Calculated properties

Boltzmann equation in r2SCAN+rVV10 run on Be₂TeSe in #122, temperature: 300 finished: Tr(κ_L)/3 at 300 K from DFT (r2SCAN) and the Boltzmann transport equation = 44.39 W/(m K), κ_lat along the lowest-conductivity axis (T = 300 K, r2SCAN+rVV10) = 44.2 W/(m K), κ_L,max/κ_L,min at 300 K (r2SCAN, BTE) = 1.01, mean relative phonon linewidth at 300 K (BTE, r2SCAN) = 0.25 %, coherence fraction κ_C/(κ_P + κ_C) at 300 K from r2SCAN BTE calculations = 0.45 %
r2SCAN run on Sc₂NaSe₃ in #164, spin-orbit: if heavy finished: r2SCAN resistivity of a square wire of width 8 nm at 300 K, including any spin-orbit correction = 61.2 μΩ·cm
HSE06 run on zincblende AlN finished: computed smallest direct gap = 5.58 eV, crystallographic density D_x = 3.27 g/cm^3, E_hull (compound itself excluded from the hull) = 26 meV/atom [experiment: AlN (F-43m): smallest direct gap 5.93 eV (film, spectroscopic ellipsometry); AlN (hexagonal, P63mc): density 3.26 g/cm³ (theoretical)]
HSE06 run on Al₃Sc₂La₃O₁₂ in #230 finished: mean atomic volume = 12.8 Å³/atom